## Ag3AsS3 [R3c]
r2SCAN meta-GGA results
hole mass (harmonic mean over directions): 0.548 m_e

## NiPd₂Fe [P4/mmm], +1% biaxial strain parallel to (001)
r2SCAN meta-GGA results
density of states within about 0.2 eV of the Fermi level: 0.638 states/eV per atom
mean Fermi velocity: 3.423 10⁵ m/s
spin polarisation near the Fermi level: -63.07 %
largest spin moment on one atom: 3.499 μB
orbital moment of the most magnetic element: 0.054 μB
energy relative to the unstrained cell: 1.474 meV/atom

## AgBiSb₂Te₄ [Pmmm]
GGA-PBEsol results
energy relative to the I4/mmm order: -3.267 meV/atom

## Lu6Cu2ZnAg3 [I4mm]
GGA-PBEsol results
lowest optical phonon at the zone centre (negative if imaginary): 50.35 cm⁻¹

## VAu₃ [Pm-3m], in the unit cell of VRh₃
PET-OMat-S (machine-learned potential) results
bulk modulus: 477 GPa

## Rh₇Ag [Fm-3m], -1.2% biaxial strain parallel to (001)
r2SCAN meta-GGA results
volume: 13.9 Å³ per atom

## RuFeP₂ [P2₁/m]
GGA-PBEsol results
lattice constant a: 5.313 Å
lattice constant b: 3.049 Å
lattice constant c: 5.954 Å
density: 7.537 g/cm³
mean distance to the nearest neighbour: 2.261 Å
β of the conventional cell: 91.12 °

## Ta5Al [C2/m], at 6 GPa
HSE06 hybrid DFT results
computed band gap: 0.00 eV

## K₂RbAsF₆ [Fm-3m]
LAK results
energy of formation: -2.64 eV per atom

## Ni₂Cu₂Zn [R-3m]
r2SCAN+rVV10 results
density of states within about 0.2 eV of the Fermi level: 0.715 states/eV per atom
spin polarisation near the Fermi level: -58.44 %
largest spin moment on one atom: 0.680 μB

## Sr2CuPd3P4 [P-4m2], +1.5% biaxial strain in the (001) plane
GGA-PBEsol results
computed band gap: 0.00 eV

## Fe4CuAl5 [P4/mmm]
MACE-MPA-0 (machine-learned potential) results
remark: without LO-TO splitting
top optical phonon: 305 cm⁻¹

## CaNiO₂ [P4/mmm]
HSE06 hybrid DFT results
remark: doubtful
computed band gap: 1.58 eV

## Au2CuIn [Pmmn]
r2SCAN-L results
remark: doubtful: it includes the strain energy of another functional's geometry
energy of formation: -0.08 eV per atom

## MgCdScN [R3m]
PET-OMAD-S (machine-learned potential) results
energy of formation: -0.19 eV per atom

## Hf₄InBi [Cmmm]
r2SCAN meta-GGA results
computed band gap: 0.00 eV

## Ba2Sc2O5 [Pbam], at 8 GPa
RS-DDH results
onset of strong absorption (10 per μm): 6.205 eV
reflectance at 589 nm: 10.80 %
refractive index at 589 nm: 1.979
extinction coefficient at 589 nm: 0.000
refractive index at 193 nm: 2.537
extinction coefficient at 193 nm: 0.209

## Hf₅Ga₃ [P6₃/mcm], -0.8% biaxial strain parallel to (0001)
GGA-PBEsol results
volume: 19.0 Å³ per atom
measured: unstrained Hf5Ga3 (P63/mcm): volume = 19.48 Å³/atom (diffraction)

## PdSiS [Pca2₁]
HSE06 hybrid DFT results
computed smallest direct gap: 1.267 eV

## ScZrSnN [P-6m2]
GGA-PBEsol results
density of states within about 0.2 eV of the Fermi level: 0.356 states/eV per atom

## C14H10Br2 [P21/c], at 1 GPa
GW (G0W0 from PBE) results
computed smallest direct gap: 5.597 eV

## TaGe [Immm]
MS2 results
computed band gap: 0.00 eV

## HgZn6S7 [R3m]
Stillinger-Weber (force field) results
volume: 20.5 Å³ per atom

## WN [P63/mmc]
rSCAN results
density of states within about 0.2 eV of the Fermi level: 0.489 states/eV per atom